Ti2PbBaO6 (I4mm) | PBE | cell length a 5.503 Å | lattice constant c 9.282 Å | D_calc 6.337 g/cc | mean nearest-neighbor separation 2.024 Å | mean nearest-neighbour (NN) distance of lead for a coordination number of 4 2.475 Å
Mo3S5Se (Cm), Cl substituting for S (site 3 of 5), 6.67% Cl | PBE+D3(BJ) | cell length a 12.27 Å | lattice parameter b 3.169 Å | lattice constant c 9.520 Å | average distance from the impurity site to the 3 nearest atoms 2.491 Å | ΔV_atom/V_atom -0.059 %
ε-FeSi, Co_Fe, with 12.5% cobalt | PBEsol | cell length a 4.405 Å | average distance from the impurity site to the 13 nearest atoms 2.523 Å | ΔV_atom/V_atom -0.044 %
ordered Hf0.5Zr0.5S0.75Se1.25 (P3m1), Cl_Se (site 5 of 5), with 6.67% chlorine | PBE+D3(BJ) | cell length a 3.671 Å | lattice constant c 23.83 Å | average distance from the impurity site to the 3 nearest atoms 2.689 Å | ΔV_atom/V_atom -0.530 %
In3YN4 (Pm-3m), O_N (next to 4 In and 2 Y), 1 of 16 replaced | LDA | cell length a 4.686 Å | average distance from the impurity site to the 6 nearest atoms 2.390 Å | ΔV_atom/V_atom 0.926 %
AlSc2N3 (P-3m1), Si_N (next to 3 Al and 3 Sc), with 16.7% silicon | PBEsol | cell length a 3.081 Å | lattice constant c 8.313 Å | average distance from the impurity site to the 6 nearest atoms 2.768 Å | ΔV_atom/V_atom 11.25 %
tetragonal PbTiO3 (P4mm) | r2SCAN | cell length a 3.867 Å | lattice constant c 4.364 Å; vs measured: a = 3.904, c = 4.152 Å (tetragonal perovskite, 300 K)
ordered Sr2Mg0.5Zn0.5N2 (Cmmm) | r2SCAN | cell length a 5.443 Å | lattice parameter b 13.25 Å | lattice constant c 5.439 Å
Cd2Mn3Te5 (Cm), Cr substituting for Mn (site 3 of 3), 1 in 9 | PBEsol (remark: not the ground state) | cell length a 7.792 Å | lattice parameter b 4.501 Å | lattice constant c 18.28 Å | average distance from the impurity site to the 4 nearest atoms 2.707 Å | ΔV_atom/V_atom -0.590 %
Ge2SiN4 (Pm), O_N (site 3 of 8), 1 of 16 replaced | PBEsol | cell length a 7.965 Å | lattice parameter b 3.040 Å | lattice constant c 7.943 Å | average distance from the impurity site to the 3 nearest atoms 1.895 Å | ΔV_atom/V_atom 1.627 %
Ga2InN3 (P3m1), Ge_Ga (site 3 of 4), 1 of 12 replaced | PBEsol | cell length a 3.293 Å | lattice constant c 16.30 Å | average distance from the impurity site to the 4 nearest atoms 1.921 Å | ΔV_atom/V_atom 0.491 %
1T-HfSe2 (P-3m1) | PBE+D3(BJ) | cell length a 3.715 Å | lattice constant c 6.078 Å | D_calc 7.689 g/cc | mean nearest-neighbor separation 2.666 Å | average interlayer spacing 6.078 Å; vs measured: a = 3.75 Å (hexagonal), density 7.46 g/cm³
ordered MoSe1.5Te0.5 (Pmm2), As_Se (site 1 of 3), with 8.33% arsenic | PBE+D3(BJ) | cell length a 3.346 Å | lattice parameter b 12.75 Å | lattice constant c 5.786 Å | average distance from the impurity site to the 3 nearest atoms 2.537 Å | ΔV_atom/V_atom -1.518 %
SnSrNCl (R3m) | PBE+D3(BJ) | cell length a 3.673 Å | lattice constant c 22.88 Å
AlCu2Ag2 (R3m) | PBEsol | cell length a 2.780 Å | lattice constant c 32.26 Å | D_calc 8.534 g/cc | mean nearest-neighbor separation 2.606 Å | minimum atomic pair distance r_min 2.507 Å
PdSi (P213) | PBE | cell length a 4.882 Å | D_calc 7.679 g/cc | mean nearest-neighbor separation 2.580 Å | mean nearest-neighbour (NN) distance of silicon for a coordination number of 13 2.800 Å; vs measured: PdSi (MnP type, Pnma): density 7.76 g/cm³
InZn2CuSe4 (Fmm2) | PBEsol | cell length a 8.064 Å | lattice parameter b 8.067 Å | lattice constant c 11.42 Å | D_calc 5.588 g/cc | mean nearest-neighbor separation 2.433 Å | mean nearest-neighbour (NN) distance of copper for a coordination number of 4 2.393 Å
AlB2-type Ga2Ca (P6/mmm) | PBE | cell length a 4.340 Å | lattice constant c 4.312 Å | D_calc 4.239 g/cc | mean nearest-neighbor separation 2.772 Å | minimum atomic pair distance r_min 2.505 Å; vs measured: a = 4.31, c = 4.31 Å (AlB2 type)
TiSi4C5 (R3m) | PBEsol | cell length a 3.118 Å | lattice constant c 38.62 Å | D_calc 3.375 g/cc | mean nearest-neighbor separation 1.902 Å | mean nearest-neighbour (NN) distance of titanium for a coordination number of 4 1.996 Å
TaNbC2 (P-6m2), O substituting for C (next to 3 Nb and 2 Ta), 6.25% O | PBE | cell length a 3.707 Å | lattice constant c 4.434 Å | average distance from the impurity site to the 5 nearest atoms 2.224 Å | ΔV_atom/V_atom -0.080 %
HfZrTi2O8 (P2) | PBE | cell length a 5.511 Å | lattice parameter b 5.525 Å | lattice constant c 5.821 Å
γ-TaNO | PBEsol | cell length a 13.06 Å | lattice parameter b 3.866 Å | lattice constant c 6.698 Å | D_calc 8.697 g/cc | mean nearest-neighbor separation 1.947 Å | angle β between the conventional lattice vectors a and c 107.6 degrees; vs measured: a = 12.931, b = 3.874, c = 6.698 Å (powder X-ray diffraction, on the paper's own axes)
Al2NiCo (P4/mmm), Pt_Co, with 12.5% platinum | PBEsol | cell length a 2.838 Å | lattice constant c 5.817 Å | average distance from the impurity site to the 8 nearest atoms 2.542 Å | ΔV_atom/V_atom 1.869 %
PtSSe (P2/m), Sb_Se, with 12.5% antimony | PBE+D3(BJ) | cell length a 4.829 Å | lattice parameter b 3.681 Å | lattice constant c 6.384 Å | average distance from the impurity site to the 3 nearest atoms 2.643 Å | ΔV_atom/V_atom 1.374 %